First-principles data

crystal & symmetry & case & measured & theory & remark & volume [Å³/atom] \\
\hline
Fe1 O6 Pb2 W1 & Fm-3m, no. 225 & - & - & GGA-PBEsol & - & 12.5 \\
Ir2 Li3 Pd1 & Cmmm, no. 65 & - & - & MS0 & - & 12.0 \\
Cd2 Mg1 S3 & I-4m2, no. 119 & under uniaxial strain of +0.5% in the [001] direction & - & vdW-DF-C09 & - & 24.0 \\
Al1 Au1 S2 & Pccm, no. 49 & - & - & optB88-vdW & - & 22.8 \\
Al1 Ga2 N3 & I-4m2, no. 119 & under biaxial strain of -0.75% in the (110) plane & - & mBEEF & - & 10.9 \\
Ag1 Al2 Zr1 & P4/mmm, no. 123 & - & - & MS-PBEl & - & 17.7 \\
Ge4 Si1 Sn5 & I-4, no. 82 & - & - & MACE-MPA-0 (machine-learned potential) & - & 28.2 \\
Ag2 C1 O3 & P2_1/m, no. 11 & under biaxial strain of -1.5% in the (010) plane & unstrained Ag2 C1 O3 (P21/m): volume 12.57 Å³/atom (diffraction) & HSE & doubtful: it relaxed to a cell whose proportions differ from the given one's by over 8% & 13.4 \\
calcite CaCO3 & R-3c, no. 167 & at p = 2.5 GPa & CaCO3 (R-3c) at ambient pressure: volume 12.27 Å³/atom (diffraction) & r²SCAN & - & 12.0 \\
Ag2 Cu2 Te4 Ti1 & I-42m, no. 121 & under biaxial strain of +0.75% in the (001) plane & - & GGA-PBEsol & - & 25.6 \\
La1 Li1 Se4 Sr2 & P2/m, no. 10 & - & - & GGA-PBEsol & - & 27.7 \\
Al3 Ru1 Ta2 & R-3m, no. 166 & - & - & HISS & - & 15.1 \\
Al1 B1 N2 & Cm, no. 8 & - & - & rev-vdW-DF2 & - & 8.8 \\
As1 Ga1 In3 N1 P2 & Pm, no. 6 & - & - & HSE & - & 21.9 \\
Cd1 S1 & I4/m, no. 87 & - & Cd1 S1 (F-43m): volume 24.81 Å³/atom (diffraction) & r²SCAN & - & 30.3 \\
ZrNb3C2N2 & P4/mmm & - & - & r2SCAN+SOC & - & 11.4 \\
La1 Mg1 N1 O1 & Pmc2_1, no. 26 & - & - & SevenNet-0 (machine-learned potential) & - & 16.7 \\
C4 Hf1 Si1 Ti2 & P3m1, no. 156 & under biaxial strain of -0.8% in the (0001) plane & - & TM & - & 12.8 \\
WAlO4 & C2/m & - & volume 9.78 Å³/atom (diffraction) & r²SCAN & - & 9.9 \\
La1 O2 Te1 Y1 & I4mm, no. 107 & - & - & DFT-LDA & - & 19.6 \\
Ag1 Ge1 La1 Mg1 Si1 & C222_1, no. 20 & - & - & r²SCAN & - & 20.9 \\
Mg1 Rh1 Sc2 & P4mm, no. 99 & at p = 6 GPa & - & CHGNet 0.3.0 (machine-learned potential) & - & 18.5 \\
Cd2 S1 Se1 & Cm, no. 8 & - & - & HSE & - & 27.2 \\
Hf2 S1 Se5 Ti1 & Cm, no. 8 & at p = 6 GPa & - & optB88-vdW & - & 21.5 \\